Computed values

MgPbS2 (Pmmn), -1% uniaxial strain along [100]
functional: DFT-PBEsol
volume: 21.6 Å³/atom

beta-zirconium (Im-3m), pressure: 1 GPa
functional: EAM (force field)
volume: 22.6 Å³/atom
observed: Zr (Im-3m) at ambient pressure: volume = 23.72 Å³/atom (diffraction)

ordered CdSe0.375Te0.625 (Pm), [010] axis strained uniaxially by -1.2%
functional: DFT (r2SCAN)
volume: 32.7 Å³/atom

AlCHfTa (P-3m1), [0001] axis strained uniaxially by +1.2%
functional: PET-MAD-S 1.6 (machine-learned potential)
volume: 15.4 Å³/atom

BiIn2Pt8 (P4/mmm)
functional: PET-OMAD-S (machine-learned potential)
volume: 17.2 Å³/atom

ordered Hg0.2Mg0.8S0.6Se0.4 (R3m)
functional: DFT-PBEsol
volume: 24.5 Å³/atom

B2NP (R3m), -1% equibiaxial strain in (0001)
functional: PET-MAD-S 1.6 (machine-learned potential)
volume: 8.7 Å³/atom

ordered Ga0.5Al0.5P0.25As0.75 (P-4m2)
functional: rev-vdW-DF2
volume: 22.9 Å³/atom

glaserite K1.5Na0.5SO4
functional: DFT-PBE
volume: 15.1 Å³/atom
observed: volume = 14.59 Å³/atom (diffraction)

InGaAsSb (Pmm2)
functional: PET-OMAD-S (machine-learned potential)
volume: 28.4 Å³/atom

Pt3Pd3Sb2 (I-4m2)
functional: MACE-MPA-0 (machine-learned potential)
volume: 17.0 Å³/atom

cubic potassium tantalate
functional: DFT-PBEsol
volume: 12.7 Å³/atom
observed: volume = 12.69 Å³/atom (298 K, diffraction)

ordered Ge0.25Si0.75 (Imm2), +0.5% equibiaxial strain in (010)
functional: DFT (LDA)
volume: 20.5 Å³/atom

platinum ditelluride (Pa-3)
functional: DFT (r2SCAN)
volume: 24.5 Å³/atom
observed: PtTe2 (P-3m1): volume = 24.43 Å³/atom (diffraction)

Al2B4N5Sb (P-3m1)
functional: PBE+D3(BJ)
volume: 12.2 Å³/atom

argutite (germanium dioxide), [100] axis strained uniaxially by -1%
functional: PBEsol+D3(BJ)
volume: 9.4 Å³/atom
observed: unstrained GeO2 (P42/mnm): volume = 9.26 Å³/atom (diffraction)